First-principles data

Ta4Nb2Mo5W (I4/mmm) by PBEsol => volume 16.3 Å³/atom
SnSc$_2$O (R-3m, no. 166) by r2SCAN+D3(BJ)-ATM => volume 16.6 Å³/atom
stannite Cu2CdSiTe4 (I-42m), -2% uniaxial strain along [100] by PET-MAD-S 1.6 (machine-learned potential) => volume 27.9 Å³/atom
W$_2$PtCoP$_4$ (P-3m1, no. 164) by rev-vdW-DF2 => volume 14.1 Å³/atom
TaW4 (R-3m), +1% biaxial strain in the (11-20) plane by HISS => volume 16.3 Å³/atom
PtIr$_2$Zr (Cmmm, no. 65) by HSE06 => volume 15.5 Å³/atom
ordered Na$_{0.25}$Li$_{0.75}$Br (Pm-3m, no. 221) by PET-OMAD-S (machine-learned potential) => volume 21.6 Å³/atom
Si7Ge9 (P3m1), +1.6% uniaxial strain along [0001] by HISS => volume 21.5 Å³/atom
WNb (Cmmm, no. 65), at 7.5 GPa by SevenNet-l3i5 (machine-learned potential) => volume 16.6 Å³/atom
FeGa (P6/mmm) by MACE-MPA-0 (machine-learned potential) => volume 15.2 Å³/atom; vs measured: FeGa (R-3m): volume = 13.33 Å³/atom (diffraction)
Al$_2$PdNi$_3$Mg$_2$ (I4mm, no. 107) by PET-OMat-S (machine-learned potential) => volume 13.7 Å³/atom
ordered Mg$_{0.2}$Cd$_{0.4}$Hg$_{0.4}$Se (I-4m2, no. 119), ε_[110] = -3.6%, uniaxial by r2SCAN => volume 28.4 Å³/atom
GeTe (Pnma) by LDA => volume 25.5 Å³/atom; vs measured: GeTe (Fm-3m): volume = 27.16 Å³/atom (diffraction)
CuAlTe$_2$ (copper aluminium ditelluride) (R3m, no. 160), ε_[1-100] = +4.5%, uniaxial by rev-vdW-DF2 => volume 29.0 Å³/atom
In$_2$Ga$_3$As$_3$Bi$_2$ (R3m, no. 160) by PET-MAD-S 1.6 (machine-learned potential) => volume 28.6 Å³/atom
C16 CuAl$_2$ by HSE06 => volume 14.8 Å³/atom; vs measured: volume = 14.96 Å³/atom (diffraction)